Q: What does rMS-RPBEl give for fcc Ir [Fm-3m] ([110] axis strained uniaxially by -0.8%)?
A: The calculated band gap Eg is 0.00 eV.
In experiments on unstrained Ir (Fm-3m), the band gap is 0 eV (a metal, no gap).

Task: estimate the HSE06 result for ordered TiS0.5Se1.25Te0.25 [P3m1].
Answer: calculated band gap Eg 0.00 eV

Q: What does r²SCAN give for Hg4SnS4Te [R3m]?
A: The minimum optical phonon frequency ω_min at the Γ point (imaginary modes negative) is -26.53 cm⁻¹.

Q: What does v2-sregTM give for Mg3Mn3Se4Te2 [P3m1] (remark: not the ground state)?
A: The magnetic moment is 1.25 μB per atom.